DFT results

Formula & Space group & Case & Method & Remark & Result & experiment \\
\hline
TaMnRu2 & P4/mmm & - & AM05 & - & DOS near EF (about ±0.2 eV) 0.510 states/eV per atom; Fermi velocity averaged over the Fermi surface 3.725 10⁵ m/s; degree of spin polarisation around EF 54.72 %; maximum spin magnetic moment on a single atom 3.271 μ_B & - \\
Mn2RuAl3 & P4/mmm & - & r²SCAN+rVV10 & - & atomic volume 13.5 Å³/atom & - \\
LaYRu2Co2B4 & C222 & - & r2SCAN & - & atomic volume 13.9 Å³/atom & - \\
RbNaTeCl6 & P312 & -1.2% uniaxial strain along [1-100] & DD-RSH-CAM & - & theoretical energy band gap 5.48 eV & - \\
SnTe3 & P4/mmm & - & vdW-DF3-opt1 & doubtful & DOS near EF (about ±0.2 eV) 0.518 states/eV per atom; Fermi velocity averaged over the Fermi surface 9.236 10⁵ m/s & - \\
LaMnFeGe2 & I-4m2 & same cell size and shape as LaMnFeSi2 & LAK & doubtful: a control may not isolate what it is meant to, or may not be quite as described & net magnetic moment μ 1.24 μB/atom & - \\
Y3CoAl3Sn2 & P-62m & - & HSE06 & - & formation energy from the elements -0.65 eV atom⁻¹ & - \\
Zr2TiAg & P4/mmm & same cell size and shape as Zr2TiCu & PET-MAD-S 1.6 (machine-learned potential) & doubtful: it relaxed to a cell whose proportions differ from the given one's by over 8% & lowest q = 0 optical phonon frequency ν_opt (minus sign if imaginary) 130.5 1/cm & - \\
Rh2Ni4In2BC & I4/mmm & - & optB88-vdW & doubtful: it includes the strain energy of another functional's geometry & formation energy from the elements -0.13 eV atom⁻¹ & - \\
HfSe3 & P21/m & (001) biaxial strain, ε = -1% & HISS & - & theoretical energy band gap 1.10 eV & unstrained HfSe3 (P21/m): band gap 1.02 eV \\
K2MgH3F & Immm & - & r2SCAN & - & lowest q = 0 optical phonon frequency ν_opt (minus sign if imaginary) 113.1 1/cm; average ε∞ 2.620; static refractive index n(0) averaged over directions 1.619 & - \\
Sc2ZnSnO6 & R3 & +2% [0001] uniaxial strain, lateral dimensions fixed & DD-r²SCANH & - & theoretical lowest direct band-gap energy E_dir 5.750 eV & - \\
Pd4AuCuSn2 & Amm2 & - & r2SCAN & - & electron-phonon resistivity at 300 K 16.4 uOhm cm & - \\
Cu2Ag & Fd-3m & same cell size and shape as Cu2In & AM05+SOC & - & DOS near EF (about ±0.2 eV) 0.338 states/eV per atom & - \\
Cd2Zn2S3Se & Cmm2 & +3.6% uniaxial strain along [010], other dimensions held & r2SCAN & - & theoretical lowest direct band-gap energy E_dir 1.496 eV & - \\
RuNi3 & I4/mmm & - & AM05 & - & atomic volume 11.0 Å³/atom & - \\
SnSi3Ge6 & Cm & strained +3.38% in shear between [010] and [100] & CAM-B3LYP & - & lowest q = 0 optical phonon frequency ν_opt (minus sign if imaginary) 79.97 1/cm & - \\
CsRbKNaS2 & Pmm2 & - & r2SCAN & - & ρ 2.950 g/cm3; mean NN distance 3.134 angstrom; average distance between Na and its 4 nearest neighbours 3.008 angstrom; average distance between K and its 4 nearest neighbours 3.007 angstrom & - \\
BaLaNO & R3m & under biaxial strain of +1.5% in the (10-10) plane, other dimensions fixed & HSE06 & without LO-TO splitting & highest-frequency Γ mode without LO–TO splitting 446 1/cm & - \\
BaTa2As2O11 & R-3m & +2.4% biaxial strain in the (11-20) plane & CAM-B3LYP & - & theoretical energy band gap 7.49 eV & - \\
CaTlO6I & P312 & - & r²SCAN+D3(BJ)-ATM & without LO-TO splitting & highest-frequency Γ mode without LO–TO splitting 696 1/cm & - \\
SrNiCu2 & R3m & - & HSE06 & - & lowest q = 0 optical phonon frequency ν_opt (minus sign if imaginary) 62.92 1/cm & - \\
LiCaZnF6 & P312 & - & r2SCAN & doubtful: a missing or small moment may come from starting with too little spin, or none & DOS near EF (about ±0.2 eV) 1.045 states/eV per atom & - \\
La2SbSe & C2/m & - & MS-PBEl & - & DOS near EF (about ±0.4 eV) 0.440 states/eV per atom & - \\
La4N2O3 & C2/m & - & r2SCAN & - & static dielectric constant 29.5 & - \\
BaPbSe2 & P63/mmc & - & LDA & - & atomic volume 31.2 Å³/atom & - \\
BeZn4S2Se3 & R3m & - & MACE-MPA-0 (machine-learned potential) & - & atomic volume 21.2 Å³/atom & - \\
BeZn3S2Se2 & Pm & - & LDA & doubtful: it includes the strain energy of another functional's geometry & formation energy from the elements -0.78 eV atom⁻¹ & - \\
Sc3Pt2 & P-3m1 & - & PBEsol & - & single-crystal elastic constant C33 178.8 GPa; single-crystal elastic constant C44 56.43 GPa; Hill-averaged Poisson ratio 0.323; polycrystalline longitudinal elastic wave velocity vl 4.545 km s⁻¹; vt (polycrystal) 2.322 km s⁻¹; Debye temperature (elastic) 286.1 K & - \\
Pb7Sn3 & C2/m & - & PBEsol & - & DOS near EF (about ±0.2 eV) 0.497 states/eV per atom & - \\
YTaSb & P4/nmm & - & PET-MAD-S 1.6 (machine-learned potential) & - & single-crystal elastic constant C11 113.0 GPa; single-crystal elastic constant C12 137.2 GPa; single-crystal elastic constant C13 52.18 GPa; single-crystal elastic constant C33 179.3 GPa; single-crystal elastic constant C44 48.72 GPa & - \\
BaZnO2 & R-3m & at 2 GPa & PBEsol & - & ΔV/V0 -3.578 % & - \\